Calculated properties

According to DFT (PBEsol), Mo3WO12 [Cm] (-2.4% biaxial strain in the (001) plane) (remark: doubtful) has an average high-frequency dielectric constant of 6.129 and a n$_∞$ (orientational average) of 2.476.

At the DFT (PBEsol) level, BeSiAs$_2$ [#33] (remark: doubtful) shows an average high-frequency dielectric constant of 10.85 and a n$_∞$ (orientational average) of 3.294.

At the DFT (PBEsol) level, SrCsAs [#129] (remark: doubtful) shows an average high-frequency dielectric constant of 6.362 and a n$_∞$ (orientational average) of 2.522.

At the DFT (r2SCAN) level, SnCa$_2$GeSe$_4$ [#10] (remark: doubtful) shows an average high-frequency dielectric constant of 9.126 and a n$_∞$ (orientational average) of 3.021.

At the r²SCAN+D4 level, Ca$_4$RbKCs$_2$Sb$_4$ [#107] (-1% strain applied along the [100] axis) shows an average high-frequency dielectric constant of 5.500 and a n$_∞$ (orientational average) of 2.345.

At the DFT (r2SCAN) level, Mg2SSe [I-42d] shows an average high-frequency dielectric constant of 4.015, a n$_∞$ (orientational average) of 2.004 and a birefringence n$_∥$ − n$_⊥$ relative to the optic axis of 0.001.

At the DFT (r2SCAN) level, Hg$_3$Te$_2$Cl$_2$ [#199] shows an average high-frequency dielectric constant of 6.354, a n$_∞$ (orientational average) of 2.521 and a birefringence n$_∥$ − n$_⊥$ relative to the optic axis of 0.000. When it is measured, the refractive index is 2.68 (at 700 nm, measured dispersion).

At the DFT (PBEsol) level, TlKSeS [#46] (+0.75% strain applied along the [010] axis) (remark: doubtful) shows an average high-frequency dielectric constant of 6.928 and a n$_∞$ (orientational average) of 2.632.